Simulation summary

In2Ga3AlAs6 (Pmn21)
functional: HSE
calculated Eg^dir: 1.21 eV
calculated SOC-corrected band gap: 1.11 eV

CuAu3Be4 (No. 146), neutral missing Cu atom (v(Cu))
functional: r²SCAN
total magnetic moment change ΔM upon vacancy formation: 0.00 μ_B

BaMg3Al2Ge2O10Cl2 (No. 5)
functional: r²SCAN
net magnetic moment μ: 0.00 μB per atom

AgAsS2 (R-3)
functional: HSE
calculated band gap: 2.34 eV
lab value: AgAsS2 (C2/c): band gap = 1.95 eV (powder, diffuse reflectance absorption edge)

ScZr5Cu2Ga2Si7S2 (001) surface (No. 59), slab: large
functional: r²SCAN
H adsorption energy (r2SCAN): 0.08 eV
adsorption energy of CO calculated with the r²SCAN functional: -0.88 eV
ΔE(H*) − ΔE(CO*) computed with r2SCAN: 0.97 eV

Sr3MgCdAs2Se2 (No. 10)
functional: r2SCAN+rVV10
V/N: 27.4 Å^3/atom

CsSc10Hf4Te24 (No. 12)
functional: r2SCAN+rVV10
net magnetic moment μ: 0.00 μB per atom

ZnAl2SnP4 (No. 82), H in an interstitial position (H(i))
functional: SCAN
remark: in a cell of 16 atoms, may include the filling of a band
binding energy of a single interstitial H atom: -1.59 eV

Mo6Cu3Zn2Al13 (100) surface (No. 47)
functional: r²SCAN
surface energy per unit area: 2.05 J/m2

BaNb3O6 (No. 182)
functional: r²SCAN
V/N: 15.0 Å^3/atom
lab value: BaNb3O6 (R3m): volume = 13.19 Å³/atom (diffraction)

spinel ZnAl2S4
functional: HSEsol
calculated band gap: 3.36 eV
lab value: band gap = 3.42 eV (spinel)

FeCoAs (No. 189)
functional: r²SCAN
D_calc: 8.43 g/cm^3
energy above the convex hull of competing phases: 201 meV per atom
E_coh per atom: 4.12 eV atom⁻¹
density of states at the Fermi level: 0.28 per eV per atom

Ti2Ru4SnGe (102) surface (No. 141)
functional: r²SCAN
surface energy per unit area: 2.29 J/m2

Ba3Ca2Ge3 (041) surface (No. 63)
functional: r²SCAN
work function Φ: 2.40 eV

Rb4AsBr3 (No. 4)
functional: HSE
calculated Eg^dir: 1.34 eV

Mg16Ge16AsN31 (No. 1)
functional: r²SCAN
D_calc: 4.45 g/cm^3
energy above the convex hull of competing phases: 44 meV per atom
E_coh per atom: 4.44 eV atom⁻¹